Computed values

CsBiF4 (R-3m) / DFT-r2SCAN (remark: without LO-TO splitting) / highest-frequency Γ mode without LO–TO splitting 433 1/cm
ordered Hf0.5Zr0.5N (P-6m2), -2.4% isotropic strain within the (0001) plane / DFT-PBEsol (remark: without LO-TO splitting) / highest-frequency Γ mode without LO–TO splitting 661 1/cm
rhombohedral germanium monoselenide / PW91 (remark: without LO-TO splitting) / highest-frequency Γ mode without LO–TO splitting 154 1/cm [lab value: GeSe (gamma, hexagonal layered, P63mc): highest zone-centre phonon 269 cm⁻¹ (Raman spectroscopy)]
NiCdTi2O6 (R3) / CHGNet 0.3.0 (machine-learned potential) (remark: without LO-TO splitting) / highest-frequency Γ mode without LO–TO splitting 615 1/cm
In2AlGaSb3As (Amm2) / DFT (LDA) (remark: without LO-TO splitting) / highest-frequency Γ mode without LO–TO splitting 306 1/cm
Mg2ZrTiO6 (P4/mmm) / DFT-PBEsol (remark: without LO-TO splitting) / highest-frequency Γ mode without LO–TO splitting 896 1/cm
Al3InP4 (P-43m) / DFT-PBEsol (remark: without LO-TO splitting) / highest-frequency Γ mode without LO–TO splitting 423 1/cm
rock-salt SrTe (Fm-3m), +2% uniaxial strain along [111] / DFT-PBE (remark: without LO-TO splitting) / highest-frequency Γ mode without LO–TO splitting 110 1/cm
Co2PtSi6 (I4/mmm) / DFT-PBE (remark: without LO-TO splitting) / highest-frequency Γ mode without LO–TO splitting 398 1/cm
antimony(III) sulfide, atomically thin sheet, under an in-plane biaxial strain of -1% / DFT-PBEsol (remark: without LO-TO splitting) / highest-frequency Γ mode without LO–TO splitting 297 1/cm
Li6O2ClBr (P4/mmm), +1% isotropic strain within the (001) plane / MACE-MPA-0 (machine-learned potential) (remark: without LO-TO splitting) / highest-frequency Γ mode without LO–TO splitting 553 1/cm
B6P (R-3m) / DFT-PBE (remark: without LO-TO splitting) / highest-frequency Γ mode without LO–TO splitting 1040 1/cm